Calculated properties

Formula & Symmetry & System & Functional & Remark & Result & observed \\
\hline
Al2PSb & R3m & (11-20) surface, 10.3 Å film & GGA-PBEsol & - & calculated smallest direct gap 0.784 eV & - \\
rutile MgF$_{2}$(110) & P4$_{2}$/mnm, tetragonal & slab thickness = 16.4 Å & GGA-PBEsol & - & calculated band gap 5.9 eV & bulk MgF2 (P42/mnm): band gap 12.0 eV \\
RhCuAl$_{4}$(100) & I422, tetragonal & slab thickness = 6.0 Å & PET-MAD-S 1.6 (machine-learned potential) & - & surface energy 1.7 J/m2 & - \\
MoAsBr & - & Cl$_{\mathrm{Br}}$ in a sheet, 1 of 12 replaced & HSEsol & doubtful & ionization potential 6.5 eV & - \\
MgGeN$_{2}$(11$\bar{2}$0) & P3m1, trigonal & slab thickness = 9.6 Å & GGA-PBEsol & - & surface energy 1.2 J/m2 & - \\
HfZr5N6 & P-6m2 & B substituting for N (site 3 of 3), 16.7% B & r²SCAN & - & lattice constant a 3.214 Å; lattice constant c 16.61 Å; mean distance from the doped site to its 6 nearest neighbours 2.336 Å; change in volume per atom 3.416 % & - \\
Cd$_{3}$Hg$_{3}$Se$_{2}$Te$_{4}$ & P1, triclinic & Ag$_{\mathrm{Hg}}$ (site 1 of 3), 1 of 6 replaced & GGA-PBEsol & - & substitution energy 0.6 eV & - \\
chalcopyrite CdSiAs2 & I-42d & - & GGA-PBEsol & - & volume 24 Å³/atom & - \\
Sb$_{2}$Se$_{3}$ & Pnma, orthorhombic & - & PBE+D3(BJ) & - & volume 26 Å³/atom & volume 27.09 Å³/atom (diffraction) \\
Nb$_{3}$B$_{2}$(100) & P4/mbm, tetragonal & slab thickness = 12.4 Å & GGA-PBEsol & - & work function 3.9 eV & Nb3B2 (P4/mbm): work function 3.37 eV (298 K) \\
BaAg$_{2}$TiS$_{4}$ & I222, orthorhombic & neutral V$_{\mathrm{Ti}}$, 32-atom simulation cell, with respect to the elemental phases & r2SCAN+D3(BJ) & doubtful: it includes the strain energy of another functional's geometry & formation energy 7.2 eV & - \\
CsRbO2 & Imm2 & - & r²SCAN & - & hole mass (harmonic mean over directions) 1.969 m_e; energy of mixing from CsO and RbO in the Immm structure 7.544 meV/atom & - \\
Ga2NP & R3m & neutral H interstitial, 28-atom cell & GGA-PBE & doubtful & density of states within about 0.4 eV of the Fermi level 0.096 states/eV per atom & - \\
TaW$_{2}$N$_{3}$ & P$\bar{6}$m2, hexagonal & - & GGA-PBE & - & density of states within about 0.4 eV of the Fermi level 0.388 states/eV per atom & - \\
ordered Mg$_{0.4}$Zn$_{0.6}$S$_{0.6}$Se$_{0.4}$ & R3m, rhombohedral & - & GGA-PBEsol & - & calculated band gap 1.8 eV & - \\
YZnAsO(100) & P4/nmm, tetragonal & slab thickness = 7.9 Å & LDA & doubtful: it includes the strain energy of another functional's geometry & surface energy 1.2 J/m2 & - \\
Ir3Rh & I4/mmm & (100) surface, 5.7 Å film & GGA-PBE & - & density of states within about 0.2 eV of the Fermi level 1.298 states/eV per atom & - \\
Ta2NbWMo2 & Cmm2 & Sn substituting for Nb, 1 in 4 & GGA-PBEsol & - & density of states within about 0.4 eV of the Fermi level 0.681 states/eV per atom & - \\
ordered InSe$_{0.5}$S$_{0.5}$ & P$\bar{3}$m1, trigonal & ultrathin sheet, 1-layer-thick film & r²SCAN & doubtful: it includes the strain energy of another functional's geometry & formation energy -0.7 eV/atom & - \\
ordered Sc$_{0.75}$Al$_{0.25}$N(010) & C2/m, monoclinic & slab thickness = 6.2 Å & GGA-PBEsol & doubtful: the cells may differ in a second way, such as a distortion that only some of them made, so their differences needn't come from the stated change & surface energy 2.6 J/m2 & - \\
Pd(001) & - & slab thickness = 11.7 Å & r²SCAN & - & work function 5.1 eV & Pd (Fm-3m): work function 5.22 eV (polycrystal, photoelectric effect) \\
ordered W$_{0.5}$Mo$_{0.5}$P$_{1.5}$As$_{0.5}$ & Cm, monoclinic & neutral V$_{\mathrm{W}}$, simulation box of 36 atoms & GGA-PBE & - & mean outward shift of the defect site's first shell of neighbours -0.035 Å; largest shift of a host atom 0.250 Å & - \\
HgZnF4 & Cmmm & (100) surface, 14.0 Å film & PBEsol+D3(BJ) & - & surface energy 0.7 J/m2 & - \\
Sb$_{2}$Te$_{3}$ & - & neutral V$_{\mathrm{Te}}$ (6-fold site) in a sheet, supercell of 45 atoms at an in-plane biaxial strain of -2% & HSE & doubtful & net spin moment of the cell 0.000 μB & - \\